Computed values

Calculations on ZnCdMg2S4 (I-42m) ((001) plane strained biaxially by -2.4%) with DFT-PBE yield an average volume per atom of 22.6 Å^3/atom.
Calculations on δ-MoN (P63mc) (-0.75% biaxial strain in the (0001) plane) with DFT-r2SCAN yield an average volume per atom of 10.0 Å^3/atom. In experiments on unstrained MoN (P63mc), the volume is 10.01 Å³/atom (diffraction).
With DFT-PBE, we obtain for cubic titanium monocarbide ((111) plane strained biaxially by +2%) an average volume per atom of 10.5 Å^3/atom. Measurements on unstrained TiC (Fm-3m) find a volume of 10.13 Å³/atom (diffraction).
With rev-vdW-DF2, we obtain for TaWSe2Te2 (P-6m2) (-1% uniaxial strain along [1-100]) an average volume per atom of 23.5 Å^3/atom.
Calculations on Cu5Au3O4 (C2) with DFT-PBEsol yield an average volume per atom of 14.2 Å^3/atom.
With MACE-MPA-0+D3(BJ) (machine-learned potential), we obtain for α-PbO2-type germanium oxide an average volume per atom of 9.4 Å^3/atom. Experiment gives GeO2 (P42/mnm) a volume of 9.21 Å³/atom (diffraction).
With DFT (LDA), we obtain for In2GaAsSb2 (P3m1) (at 6 GPa) an average volume per atom of 27.1 Å^3/atom.
Calculations on Al3PAs2 (P3m1) (+0.5% biaxial strain in the (0001) plane) with DFT-PBEsol yield an average volume per atom of 22.2 Å^3/atom.